{"formula": "CCoN2", "sg": "R-3m, rhombohedral", "xc": "DFT-r2SCAN", "atomic volume [Å³ per atom]": 8.9, "expt.": "CCoN2 (P63/mmc): volume = 10.49 Å³/atom (293 K, diffraction)"}
{"formula": "AlBGaN3", "sg": "Imm2, orthorhombic", "xc": "DFT-r2SCAN", "remark": "without LO-TO splitting", "ω_max(Γ) [cm-1]": 977}
{"formula": "CaClMgP", "sg": "R-3m, rhombohedral", "xc": "vdW-DF3-opt1", "electron effective mass [m_e]": 0.44}
{"formula": "CaGe", "sg": "Cmcm, orthorhombic", "xc": "r²SCAN-L", "electronic DOS in a window of about ±0.2 eV centered on the Fermi energy [states/eV per atom]": 0.404}
{"formula": "As2KTa", "sg": "I-42d, tetragonal", "case": "+0.8% biaxial strain in the (001) plane", "xc": "DFT-PBEsol", "lowest zone-centre optic mode frequency (negative when imaginary) [cm-1]": 16.18}
{"formula": "Pt2SSe3", "sg": "Cm, monoclinic", "case": "at 4 GPa", "xc": "r²SCAN+D3(BJ)", "atomic volume [Å³ per atom]": 18.6}
{"formula": "NiO2", "sg": "P63mc, hexagonal", "xc": "HSE06+D3", "lattice constant a [Å]": 2.761, "mass per unit volume [g/cm³]": 4.996, "average nearest-neighbor distance ⟨d_NN⟩ [Å]": 1.846, "shortest Ni–neighbor distance in the first coordination shell [Å]": 1.846, "longest Ni bond length in the first coordination shell [Å]": 1.846}
{"formula": "BaMoS4", "sg": "I41/a, tetragonal", "xc": "PET-OMAD-S (machine-learned potential)", "remark": "without LO-TO splitting", "ω_max(Γ) [cm-1]": 495}
{"formula": "YAlWO6", "sg": "P312", "xc": "DFT-PBEsol", "lowest zone-centre optic mode frequency (negative when imaginary) [cm-1]": 125.7, "mean clamped-ion dielectric constant": 4.554, "orientation-averaged phonon thermal conductivity at 300 K [W/m-K]": 6.382, "phonon thermal conductivity κ_ph in the plane normal to c at 300 K [W/m-K]": 6.807, "κ_L,c(300 K) [W/m-K]": 5.532, "orientation-averaged phonon thermal conductivity at 300 K for isotopically pure material [W/m-K]": 6.396}
{"formula": "Mg5SSe4", "sg": "Immm, orthorhombic", "xc": "WC", "remark": "doubtful", "electron effective mass [m_e]": 0.30}
{"formula": "NaRbS", "sg": "P-6m2, hexagonal", "xc": "DFT-PBEsol", "electron effective mass [m_e]": 0.27}
{"formula": "BiILi2O6", "sg": "Fm-3m, cubic", "xc": "evGW0@r²SCAN", "calculated VBM–CBM gap [eV]": 3.03}
{"formula": "AgNaSe", "sg": "F-43m, cubic", "xc": "DFT-HSE06", "calculated minimum direct energy gap [eV]": 1.075}
{"formula": "AsPdSb", "sg": "Pmn21, orthorhombic", "case": "-0.8% biaxial strain in the (001) plane", "xc": "DFT-PBEsol", "atomic volume [Å³ per atom]": 20.6}
{"formula": "SrCu4Sb2", "sg": "R-3m", "case": "on the lattice of SrCu4As2", "xc": "DFT-r2SCAN", "electronic DOS in a window of about ±0.2 eV centered on the Fermi energy [states/eV per atom]": 0.280}
{"formula": "theta-MnN", "sg": "I4/mmm, tetragonal", "case": "+2.4% biaxial strain in the (001) plane, other dimensions held", "xc": "DFT-r2SCAN", "total magnetic moment per atom [μB per atom]": 0.00}